K₂NaSb (F4̄3m, #216) / PBEsol / incompressibility 17 GPa
WSn (I4/mmm, #139) / rev-vdW-DF2 / mean atomic volume 21.4 A^3/atom
HfZrTiS6 (P3m1), -0.75% uniaxial strain along [11-20] / r2SCAN+D3(BJ) / strain energy per atom 0.537 meV atom⁻¹ / uniaxial tensile stress (negative in compression) -1.079 GPa
MoSi2-type Cr₂Al, under uniaxial strain of -1% in the [100] direction / LDA / mean atomic volume 11.8 A^3/atom
ScCuZnAl (F4̄3m, #216) / LDA / formation enthalpy -0.43 eV atom⁻¹
Hg3ZnSe2Te2 (R3m) / PET-OMat-S (machine-learned potential) / stiffness matrix element C44 12.91 GPa / ν_VRH 0.332 / longitudinal sound velocity vl (polycrystalline) 2.884 km s⁻¹ / polycrystalline transverse sound velocity 1.447 km s⁻¹ / θD from elastic constants 152.2 K
RbInGeBr₆ (P312, #149) / LDA (remark: doubtful: it includes the strain energy of another functional's geometry) / formation enthalpy -1.21 eV atom⁻¹
Sc3Pd2Ni (P4/mmm), -3% uniaxial strain along [110], other dimensions held / HSE06 (remark: doubtful) / strain energy per atom 9.036 meV atom⁻¹
CsCl-type PdCu / PBEsol (remark: without LO-TO splitting) / highest phonon wavenumber at q = 0 (without LO–TO splitting) 223 1/cm
Ca₂LaTaO₆ (R3̄, #148), (0001) biaxial strain, ε = +1.6% / HSE06 / calculated Eg 4.87 eV
Ca2SiSe5 (Cm) / SevenNet-l3i5 (machine-learned potential) / Voigt–Reuss–Hill shear modulus 10.12 GPa / VRH Young's modulus 25.09 GPa / ν_VRH 0.240 / longitudinal sound velocity vl (polycrystalline) 2.761 km s⁻¹ / polycrystalline transverse sound velocity 1.616 km s⁻¹ / θD from elastic constants 177.9 K
LiRhS₂ (P3̄m1, #164), shear strain of +3% between the [0001] and [11̄00] directions / r2SCAN+D3(BJ) / static dielectric constant κ 16.5
BaAg₂GeSSe₃ (P1, #1) / PET-OMat-S (machine-learned potential) (remark: without LO-TO splitting) / highest phonon wavenumber at q = 0 (without LO–TO splitting) 342 1/cm
alumina (R3̄, #148) / rigid-ion Morse (force field) / mean atomic volume 8.6 A^3/atom [experiment: Al2O3 (R-3c): volume 8.47 Å³/atom (diffraction)]
Mg₂Cd₂Zn₂Te₅S (C2, #5) / PBEsol / mean atomic volume 29.8 A^3/atom
Y₂RuCoZn (Imm2, #44) / optB88-vdW (remark: doubtful: it includes the strain energy of another functional's geometry) / formation enthalpy -0.39 eV atom⁻¹
SrCa₂Mg₆N₆ (P3̄1m, #162) / PET-OMAD-S (machine-learned potential) / formation enthalpy -0.87 eV atom⁻¹
Sc₃In₂N₅ (Immm, #71) / PBEsol (remark: doubtful) / electron effective mass m* 0.46 m0
LiMgHgSb (F4̄3m, #216), in the unit cell of LiMgHgBi / PBEsol / calculated smallest direct gap 0.289 eV
Ga₃AsSb₂ (P3m1, #156), in the unit cell of Al₃AsSb₂ / r2SCAN / calculated Eg 0.00 eV
rock-salt strontium oxide, P = 16 GPa / GW (G₀W₀@LDA) / calculated Eg 5.24 eV [experiment: SrO (Fm-3m) at ambient pressure: band gap 5.8 eV]
Ga₄AlP₅ (R3m, #160) / PBEsol / incompressibility 85 GPa
SrCa₂LaNi (P4/mmm, #123) / PBEsol / lowest Γ-point phonon frequency excluding acoustic modes (imaginary reported as negative) 58.30 1/cm
rock-salt hafnium carbide (Fm3̄m, #225), (111) biaxial strain, ε = +1% / r2SCAN / lowest Γ-point phonon frequency excluding acoustic modes (imaginary reported as negative) 400.7 1/cm